Benchmark for C34H26 (P-1)

Volume
- calculated, CHGNet 0.3.0+D3(BJ) (machine-learned potential): 9.14 Å³/atom
- calculated, rVV10: 9.404 Å³/atom
- calculated, r2SCAN+rVV10: 9.35 Å³/atom
- measured: 10.18 Å³/atom (293 K, diffraction)